BeFeB [Pnma], no spin
functional: DFT-r2SCAN
density: 5.68 g/cm³
cohesive energy: 5.07 eV/atom
states at Fermi level: 0.626 per eV per atom

PbRb4O3 [Pbca]
functional: r2SCAN+rVV10
formation energy: -1.35 eV per atom

cubic perovskite caesium calcium chloride
functional: r2SCAN0
computed band gap: 7.89 eV

Au2RbSe2 [C2/m]
functional: r2SCAN+rVV10
net magnetic moment: 0.00 μB per atom

ordered Ge0.5Si0.5H3 [R3m]
functional: r2SCAN+D4
volume: 13.2 Å³ per atom

LaAgOS [P4/nmm]
functional: DFT-HSE06
volume: 18.8 Å³ per atom
observed: volume 18.53 Å³/atom (diffraction)

VNiRb2Cl6 [Fm-3m]
functional: r2SCAN+U
net magnetic moment: 0.50 μB per atom

TaSrNaS4 [I-4]
functional: r2SCANh
volume: 26.7 Å³ per atom